tetragonal HfRu2Si2 (space group I4/mmm), same cell size and shape as HfNi2Si2
functional: DFT (PBEsol)
mean density of states in a window of roughly ±0.2 eV centred on EF: 0.623 states/eV per atom
isotropically averaged Drude plasma energy: 6.201 eV
in-plane Drude plasma frequency: 5.672 eV
Drude ħω_p (c-axis component): 7.141 eV
⟨ρλ⟩ (orientational average): 7.601 10⁻¹⁶ Ω m²
ρλ figure of merit for basal-plane transport: 8.519 10⁻¹⁶ Ω m²

tetragonal MoRhCu2 (space group P4/mmm)
functional: HISS
remark: doubtful: it relaxed to a cell whose proportions differ from the given one's by over 8%
lowest zone-center optical phonon frequency (negative if imaginary): 115.0 cm-1

tetragonal MnAlSn (space group I4mm)
functional: HISS
remark: without LO-TO splitting
top zone-centre optical mode: 402 cm-1

tetragonal Ti3Al5 (space group P4/mmm)
functional: r2SCAN meta-GGA
atomic volume: 16.0 Å^3/atom

Pt4Zn3Al (space group I4/mmm)
functional: DFT (PBEsol)
elastic stiffness c33: 265.9 GPa
elastic stiffness c44: 85.19 GPa
VRH Poisson's ratio: 0.326
longitudinal sound velocity vl (polycrystalline): 4.580 km/s
transverse acoustic velocity vT in polycrystalline form: 2.328 km/s
elastic Debye temperature θD: 322.2 K

NiAu2In (space group P4/mmm)
functional: PET-OMat-S (machine-learned potential)
lowest zone-center optical phonon frequency (negative if imaginary): 51.71 cm-1

cubic Ti3NbN4 (space group Pm-3m)
functional: GAM
lowest zone-center optical phonon frequency (negative if imaginary): 163.6 cm-1

tetragonal HfNi2Si2 (space group I4/mmm)
functional: HSEsol
remark: without LO-TO splitting
top zone-centre optical mode: 512 cm-1

cubic Be5Zn (space group F-43m)
functional: DFT (PBEsol)
remark: without LO-TO splitting
top zone-centre optical mode: 881 cm-1

Bi2O2Te (space group I4/mmm), +0.8% biaxial strain in the (001) plane
functional: MACE-MPA-0 (machine-learned potential)
remark: without LO-TO splitting
top zone-centre optical mode: 389 cm-1

rhombohedral Ca2OS (space group R-3m)
functional: PET-OMat-S (machine-learned potential)
lowest zone-center optical phonon frequency (negative if imaginary): 153.2 cm-1
average lattice thermal conductivity at room temperature: 3.882 W m-1 K-1
basal-plane (⊥ c) lattice thermal conductivity at room temperature: 3.358 W m-1 K-1
c-axis phonon thermal conductivity κph at room temperature: 4.930 W m-1 K-1
direction-averaged lattice contribution to the thermal conductivity at room temperature with every element isotopically pure: 3.917 W m-1 K-1

monoclinic barium metaniobate (space group C2/m)
functional: HSE06 hybrid DFT
remark: without LO-TO splitting
top zone-centre optical mode: 875 cm-1

orthorhombic hafnium germanate (space group Cmmm), +1% equibiaxial strain in (001)
functional: rMS-RPBEl
atomic volume: 11.3 Å^3/atom
experiment: unstrained HfGeO4 (I41/a): volume 10.34 Å³/atom (diffraction)

rhombohedral MgTiSe3 (space group R-3), same cell size and shape as MgSiSe3
functional: HSE06 hybrid DFT
computed energy band gap: 1.06 eV

hexagonal CsY2TlSe4 (space group P-6m2)
functional: r2SCAN meta-GGA
hole eff. mass (directional harmonic avg.): 0.718 mₑ

tetragonal zinc diarsenide (space group I4_122)
functional: HSE06 hybrid DFT
computed energy band gap: 1.09 eV
experiment: ZnAs2 (P21/c): band gap 0.92 eV